Computed values

PBEsol+DMFT at 600 K with a fixed double counting, paramagnetic gives MnFe4Ge3 (#6) (double counting: fixed, bands: pbesol, kelvin: 600) a DMFT gap in the paramagnetic phase of 0.0 eV, a largest dynamically screened local magnetic moment along a single axis in the paramagnetic phase (DMFT) of 3.35 μ_B and a largest instantaneous local magnetic moment along one axis from DMFT of 3.54 μ_B.
r2SCAN+rVV10 gives the Sn4GeTe4Se (10-14) surface (#160) a surface formation energy of 0.40 J/m^2.
r2SCAN+rVV10 predicts that TiAsTe (Immm) has a ρ of 6.92 g/cm^3, a decomposition energy (negative if stable) of -14 meV per atom, an atomization energy per atom of 4.29 eV atom⁻¹ and a N(EF) of 0.11 per eV per atom.
r2SCAN+U+rVV10 predicts that NiO(OH) (Cm) has a theoretical smallest direct band-gap energy Eg,dir of 0.63 eV.
r2SCAN+U predicts that Fe5(PO4)4 (#2) (remark: the magnetic order is undecided) has a net magnetic moment μ of 0.16 μ_B/atom.
HSE06+D3 predicts that stannite-type Cu2CdSiTe4 has a net magnetic moment μ of 0.00 μ_B/atom.
r2SCAN+DMFT at 600 K with a fixed double counting, paramagnetic predicts that La12Co6Al (#204) has a DMFT gap in the paramagnetic phase of 0.0 eV, a DMFT mass enhancement 1/Z of 1.16, an electronic specific heat coefficient γ per formula unit from dynamical mean-field theory of 36.3 mJ/(mol K²), a largest instantaneous local magnetic moment along one axis from DMFT of 1.40 μ_B and a largest dynamically screened local magnetic moment along a single axis in the paramagnetic phase (DMFT) of 0.14 μ_B.
HSE06 gives Be2SnGeAs4 (#82) a formation energy per atom of -0.24 eV atom⁻¹.
r2SCAN predicts that Ti2V3C4 (#12) has a compression modulus of 235 GPa.
r2SCAN+rVV10 gives the CuAlTeSe (1 1 -1) surface (#9) a surface formation energy of 0.58 J/m^2.
r2SCAN gives alpha-beryllium sulfate a formation energy per atom of -1.98 eV atom⁻¹. In experiments on BeSO4 (I-4), the formation enthalpy is -1201 kJ/mol (powder, 298.15 K, evaluated thermochemical table).
r2SCAN predicts that Fe2Ni (Cmcm) has a net magnetic moment μ of 2.19 μ_B/atom.
r2SCAN+U predicts that CuCdF4 (#14) has a ρ of 5.19 g/cm^3 and a decomposition energy (negative if stable) of 45 meV per atom.
r2SCAN gives YPdGa (#62) a ρ of 7.48 g/cm^3, a decomposition energy (negative if stable) of -44 meV per atom, an atomization energy per atom of 4.64 eV atom⁻¹ and a N(EF) of 0.56 per eV per atom.
r2SCAN gives FeAl (iron monoaluminide) (#123) a cell volume per atom of 12.8 Å³/atom. In experiments on FeAl (Pm-3m), the volume is 12.32 Å³/atom (diffraction).
r2SCAN predicts that Cs2SiO2(OH)2 (#15) has a net magnetic moment μ of 0.00 μ_B/atom.
r2SCANh predicts that Zn5SeS4 (I-4m2) has a cell volume per atom of 20.2 Å³/atom.
r2SCAN predicts that the MnPt5 (1 3 1) surface (#65) has a surface formation energy of 1.74 J/m^2.
r2SCAN gives ZnBe2Te3 (#9) a ρ of 5.27 g/cm^3, a decomposition energy (negative if stable) of 10 meV per atom and an atomization energy per atom of 3.14 eV atom⁻¹.
r2SCAN predicts that the (111) surface of Hf2Ga (I4/mcm) has a surface formation energy of 2.08 J/m^2.
a test of r2SCAN's magnetic order (no splitting calculated) predicts that Ca2FePdO6 (#14) (remark: not an altermagnet) has a HSE06-calculated average altermagnetic (AM) splitting of opposite-spin bands of 0.000 eV.
r2SCAN gives Cr3GeN (P-421m) a cell volume per atom of 12.6 Å³/atom. In experiments on it, the volume is 11.59 Å³/atom (diffraction).
r2SCAN predicts that Ti3InN (Pm-3m) has a shear elastic modulus of 68 GPa and an E of 177 GPa.
r2SCAN predicts that SrWN3 (P21/c) has a ρ of 5.92 g/cm^3, a decomposition energy (negative if stable) of 112 meV per atom and an atomization energy per atom of 5.58 eV atom⁻¹.